| formula | symmetry | system | experiment | theory | theoretical band gap [eV] |
|---|---|---|---|---|---|
| WMoGe₂Si₂ (100) | C2/m | d_slab = 8.1 Å | - | BLYP | 0.00 |
| Sc2AlGaO6 | R3 | - | - | GGA-PBE | 4.31 |
| AlGaO3 | R3c | - | AlGaO3 (alloy, R-3c): band gap 6.45 eV (film, XPS energy-loss onset) | HSE | 5.78 |
| Na₄Li₂ZnGa₂ | Cm | - | - | GGA-PBEsol | 0.00 |
| Ta2WRu | P4/mmm | (110) surface, 11.2 Å film | - | WC | 0.00 |
| Hf₃ZrSi₄Se₄ | I4mm | - | - | LDA | 0.00 |
| In₃AsP₂ (110) | P4mm | d_slab = 5.6 Å | - | GGA-PBEsol | 0.00 |
| PdGa2Al2Ge | R3m | - | - | GGA-PBEsol | 0.00 |